Simulation summary

## aluminium tantalate (AlTaO₄) (Cmmm)
mBJ results
hole conductivity effective mass (directional harmonic mean): 1.892 m0

## tungsten disulphide (WS₂) (P6₃/mmc), two-dimensional crystal, 3 layers
rev-vdW-DF2 results
hole conductivity effective mass (directional harmonic mean): 0.758 m0

## Sn₂Si₂SO₇ (Cm)
DFT (r2SCAN) results
hole conductivity effective mass (directional harmonic mean): 1.117 m0

## HfZrTiGeO₈ (I4̄)
DFT (PBE) results
hole conductivity effective mass (directional harmonic mean): 2.141 m0
polycrystalline shear modulus in the Voigt-Reuss-Hill approximation: 53.60 GPa
Hill-averaged Young's modulus: 147.7 GPa
c11: 373.8 GPa
c12: 170.9 GPa
c13: 118.0 GPa

## HfPt2S6 (P-31m)
PBE+D3(BJ) results
hole conductivity effective mass (directional harmonic mean): 0.633 m0

## ordered Sc₀.₅In₀.₅N (P4/mmm)
DFT (PBE) results
remark: doubtful
hole conductivity effective mass (directional harmonic mean): 0.532 m0

## alpha-HgI2 (P42/nmc)
PBE+D3(BJ) results
hole conductivity effective mass (directional harmonic mean): 0.443 m0
lab value: HgI2 (phase not stated): hole mass 1.55 m_e (along c, polaron mass, at 5 K or lower, cyclotron resonance)

## GeSb₂STe₃ (R3m)
rev-vdW-DF2 results
remark: doubtful: the gap is so narrow that the bands may be inverted
hole conductivity effective mass (directional harmonic mean): 0.094 m0

## Y₂CoAgBi₂ (R3m)
DFT (PBE) results
remark: doubtful: the gap is so narrow that the bands may be inverted
hole conductivity effective mass (directional harmonic mean): 0.125 m0

## monoclinic gallium(II) telluride (C2/m)
r2SCAN+D3(BJ) results
hole conductivity effective mass (directional harmonic mean): 0.372 m0
lab value: hole mass 0.6 m_e (single crystal, density-of-states mass from a fit to Hall data)

## GaTeCl (Pnnm), two-dimensional crystal, 2 layers
DFT (LDA) results
hole conductivity effective mass (directional harmonic mean): 0.280 m0

## LaBi3Al4O12 (Im-3m)
TPSS results
hole conductivity effective mass (directional harmonic mean): 1.203 m0

## litharge (lead monoxide)
rev-vdW-DF2 results
hole conductivity effective mass (directional harmonic mean): 3.061 m0

## ordered HfS₁.₅Se₀.₅ (Cm), two-dimensional crystal, 1 layer
r2SCAN+rVV10 results
hole conductivity effective mass (directional harmonic mean): 0.236 m0

## Ga₄Al₂P₅N (C2)
DFT (r2SCAN) results
hole conductivity effective mass (directional harmonic mean): 0.296 m0
highest zone-center phonon frequency of the computed cell: 589.3 cm⁻¹
mixing energy relative to Ga₂AlN₃ and Ga₂AlP₃ in the I4̄m2 structure: 81.78 meV/atom

## Sn₂SiGeO₈ (Immm)
DFT (PBE) results
hole conductivity effective mass (directional harmonic mean): 1.534 m0
polycrystalline shear modulus in the Voigt-Reuss-Hill approximation: 104.2 GPa
Hill-averaged Young's modulus: 264.4 GPa
highest zone-center phonon frequency of the computed cell: 805.6 cm⁻¹
Poisson's ratio (Voigt–Reuss–Hill average): 0.269
longitudinal sound speed in the polycrystalline material: 7.390 km s⁻¹

## In2SeS (R3m)
r2SCAN+rVV10 results
hole conductivity effective mass (directional harmonic mean): 0.238 m0

## scandium orthotantalate (ScTaO₄) (I4̄m2)
DFT (PBE) results
remark: doubtful
hole conductivity effective mass (directional harmonic mean): 1.787 m0

## In₃Ga₂P₄As (R3m)
DFT (LDA) results
remark: doubtful: the gap is so narrow that the bands may be inverted
hole conductivity effective mass (directional harmonic mean): 0.063 m0

## SnGe₂SiO₈ (P2)
DFT (PBEsol) results
remark: doubtful
hole conductivity effective mass (directional harmonic mean): 1.911 m0

## Mo₄S₃Te₂Se₃ (Pm)
DFT (LDA) results
hole conductivity effective mass (directional harmonic mean): 1.154 m0

## AgBiO2 (R-3m)
DFT (PBEsol) results
remark: doubtful
hole conductivity effective mass (directional harmonic mean): 1.449 m0

## ordered AlAs₀.₂₅Sb₀.₇₅ (Cm)
DFT (LDA) results
hole conductivity effective mass (directional harmonic mean): 0.185 m0

## In₂GaAl₃N₆ (P31m)
DFT (r2SCAN) results
hole conductivity effective mass (directional harmonic mean): 0.540 m0
polycrystalline shear modulus in the Voigt-Reuss-Hill approximation: 93.82 GPa
Hill-averaged Young's modulus: 240.0 GPa
highest zone-center phonon frequency of the computed cell: 726.8 cm⁻¹
mixing energy relative to GaAlN₂ and InAlN₂ in the P3m1 structure: -5.234 meV/atom
Poisson's ratio (Voigt–Reuss–Hill average): 0.279